When the (010) surface of La3NPBi [P21/m] (4.3 Å film) is calculated with vdW-DF-cx, the calculated lowest direct band-gap energy E_dir is 0.373 eV. When monoclinic WMo2S3Te3 [Cm] is calculated with r2SCAN+D3(BJ), the calculated lowest direct band-gap energy E_dir is 0.947 eV. Experiment gives Bi2OS2 (tetragonal layered, CeOBiS2 type, P4/nmm) a band gap of 0.99 eV (powder, diffuse reflectance). We ran r2SCAN+rVV10 on Bi2OS2 [C2/m] and found that its calculated lowest direct band-gap energy E_dir is 1.782 eV. We ran HSE06 on the (100) surface plane of orthorhombic ordered Cd0.5Zn0.5S [Pmn2_1] (7.9 Å film) and found that its calculated lowest direct band-gap energy E_dir is 3.214 eV. We ran r2SCAN on a (010) surface slab of IrAsTe (about 12 Å thick) and found that its calculated lowest direct band-gap energy E_dir is 0.857 eV. When the (10-11) surface plane of hexagonal SrAs2O6 [P6_3/mcm] (5.9 Å film) is calculated with r2SCAN, the calculated lowest direct band-gap energy E_dir is 3.797 eV. When monoclinic Al6PAs5 [C2] is calculated with PBEsol, the calculated lowest direct band-gap energy E_dir is 1.334 eV. When the (100) surface of Na2InGaSe4 [I-4] (13.4 Å film) is calculated with BEEF-vdW, the calculated lowest direct band-gap energy E_dir is 1.407 eV. We ran HSE06 on the (11-20) surface plane of rhombohedral ordered Cd0.8Hg0.2S0.4Se0.6 [R3m] (4.2 Å film) and found that its calculated lowest direct band-gap energy E_dir is 2.654 eV. We ran r2SCAN on rhombohedral RbNbCl6 [R-3m] and found that its calculated lowest direct band-gap energy E_dir is 2.422 eV. Measurements on bulk SrTiO3 (cubic perovskite, Pm-3m) find a smallest direct gap of 3.75 eV. When the (100) surface plane of monoclinic strontium titanium trioxide [P2_1/m] (10.8 Å film) is calculated with HSE06, the calculated lowest direct band-gap energy E_dir is 5.049 eV. When the (11-20) surface plane of rhombohedral ordered Mg0.2Cd0.2Hg0.6S [R3m] (8.3 Å film) is calculated with HSE06, the calculated lowest direct band-gap energy E_dir is 2.110 eV. We ran HSE06 on the (101) surface plane of tetragonal BaSr2Sc2O6 [I4/mmm] (12.0 Å film) and found that its calculated lowest direct band-gap energy E_dir is 3.982 eV. When a (001) surface slab of KNaZnSe2 (about 8 Å thick (on the ordered crystal's own axes), with Te for the outermost Se) is calculated with HSE06, the calculated lowest direct band-gap energy E_dir is 2.780 eV. We ran HISS on monoclinic Ag2HgGeSSe3 [Cm] and found that its calculated lowest direct band-gap energy E_dir is 1.071 eV. When trigonal TiSi2C3 [P3m1] is calculated with LDA, the calculated lowest direct band-gap energy E_dir is 1.195 eV.